Task: estimate the PET-OMAD-S (machine-learned potential) result for cubic Zr₆CdIn (space group F4₁32) (2/2 superlattice).
Answer: bulk modulus B 97 GPa

Task: estimate the MACE-MPA-0 (machine-learned potential) result for monoclinic LiAgP₂ (space group Cc) (remark: doubtful).
Answer: bulk modulus B 47 GPa

Q: What does LDA give for tetragonal CdHgSe₂ (space group P-4m2) (1/1 superlattice)?
A: The bulk modulus B is 58 GPa.

Q: What does GGA-PBEsol give for rhombohedral Pd₆AlIn (space group R-3m) (2/2 superlattice)?
A: The bulk modulus B is 182 GPa.

Task: estimate the r²SCAN result for rutile tungsten dioxide.
Answer: bulk modulus B 317 GPa

Q: What does SevenNet-0 (machine-learned potential) give for Eu2Li2Te2HF (space group P21/m) (2 + 2 superlattice)?
A: The bulk modulus B is 42 GPa.

Q: What does MACE-MPA-0 (machine-learned potential) give for tetragonal Ti₆ZnSn (space group P4/mmm) (1/1 superlattice)?
A: The bulk modulus B is 103 GPa.

Task: estimate the PET-OMat-S (machine-learned potential) result for hexagonal Ba₂Sr₂Pt₂AuZn (space group P-6m2) (2/2 superlattice).
Answer: bulk modulus B 31 GPa

Q: What does GFN1-xTB (tight binding) give for trigonal InGaP₂ (space group P3m1) (3/3 superlattice)?
A: The bulk modulus B is 70 GPa.

Q: What does r²SCAN give for trigonal SrCaAg₂AsP (space group P3m1) (1/1 superlattice)?
A: The bulk modulus B is 61 GPa.

Task: estimate the GGA-PBEsol result for tetragonal MoW (space group P4/nmm) (2/2 superlattice).
Answer: bulk modulus B 302 GPa

Q: What does PET-OMat-S (machine-learned potential) give for trigonal Sr₂Ni₂Cu₂SiGe (space group P3m1) (1/1 superlattice)?
A: The bulk modulus B is 65 GPa.

Task: estimate the PET-OMat-S (machine-learned potential) result for trigonal VMoC₂ (space group P3m1) (2/2 superlattice).
Answer: bulk modulus B 324 GPa

Q: What does SevenNet-l3i5 (machine-learned potential) give for Co8N (space group Fm-3m)?
A: The bulk modulus B is 175 GPa.

Q: What does GGA-PBEsol give for AgGaSeS (space group Pmm2) (3 + 3 superlattice)?
A: The bulk modulus B is 66 GPa.

Q: What does SevenNet-0+D3(BJ) (machine-learned potential) give for cubic LiNbFePb (space group F-43m)?
A: The bulk modulus B is 161 GPa.

Task: estimate the SevenNet-0 (machine-learned potential) result for LiLuPdSi (space group F-43m).
Answer: bulk modulus B 89 GPa

Task: estimate the PET-OMat-S (machine-learned potential) result for orthorhombic ZrScCu₂Si₂ (space group Pmn2₁) (2/2 superlattice).
Answer: bulk modulus B 128 GPa

Q: What does MACE-MPA-0+D3(BJ) (machine-learned potential) give for 2H-gallium(III) phosphide?
A: The bulk modulus B is 85 GPa.
In the lab, GaP (F-43m) shows a bulk modulus of 88.2 GPa (300 K, from measured elastic constants).

Q: What does MACE-MPA-0 (machine-learned potential) give for orthorhombic SrCaPd₄Al₂ (space group Pmm2) (1/1 superlattice)?
A: The bulk modulus B is 47 GPa.

Q: What does MACE-MPA-0 (machine-learned potential) give for orthorhombic Co₃Ni₃Pt₂ (space group Pmmn) (2/2 superlattice)?
A: The bulk modulus B is 220 GPa.

Task: estimate the SevenNet-0 (machine-learned potential) result for CrFeIr2 (space group P2/m) (2 + 2 superlattice).
Answer: bulk modulus B 297 GPa

Q: What does SevenNet-0 (machine-learned potential) give for triclinic La₂C₂N₄BrCl (space group P-1) (2/2 superlattice)?
A: The bulk modulus B is 71 GPa.

Task: estimate the PET-OMat-S (machine-learned potential) result for V5Pt (space group Cmmm).
Answer: bulk modulus B 200 GPa